First-principles data

[DFT-LDA] chalcopyrite AgInTe₂ (remark: without LO-TO splitting): ω_max(Γ) = 176 1/cm; vs observed: highest zone-centre phonon = 168 cm⁻¹ (far-infrared reflectivity)
[DFT (PBEsol)] RbInI₂ in C2/c: E_form = -1.1 eV/atom
[DFT (r2SCAN)] Hg₃In₃As₂PSe₃ in Cm, (010) in-plane biaxial strain of +3%: softest optical mode frequency at q = 0 (negative if unstable) = 27.42 1/cm
[r2SCAN+rVV10] Sn₃Se₄Te₂ in P3m1 (remark: doubtful: it includes the strain energy of another functional's geometry): E_form = -0.3 eV/atom
[PBEsol+SOC] AuMnSb in P4/nmm (remark: not the ground state): total magnetic moment per atom = 1.0 Bohr magnetons per atom
[DFT (r2SCAN)] HfZrSi4C6 in Cm: computed direct band gap = 0.671 eV
[SOGGA] Sn3Pb3S2Se4 in C2: E_form = -0.5 eV/atom
[MACE-MPA-0 (machine-learned potential)] ordered HgSe₀.₇₅S₀.₂₅ in Amm2: atomic volume = 32 Å^3/atom
[hybrid DFT (HSE06)] Ge₂SiC in Pmm2, (001) in-plane biaxial strain of -1.5%: density of states N(E) averaged over approximately E_F ± 0.2 eV = 0.204 states/eV per atom, average Fermi velocity = 10.04 10⁵ m/s
[DFT (r2SCAN)] VMo₂ in P-3m1: bulk resistivity at room temperature = 5 μΩ·cm
[SCAN] WMo2Si6 in C222 (remark: doubtful: it includes the strain energy of another functional's geometry): E_form = -0.4 eV/atom
[r2SCAN+rVV10] CrRh₄CuGa₂ in P4/mmm, external pressure of 10 GPa: density of states N(E) averaged over approximately E_F ± 0.4 eV = 0.448 states/eV per atom, maximum spin magnetic moment on a single atom = 2.568 μ_B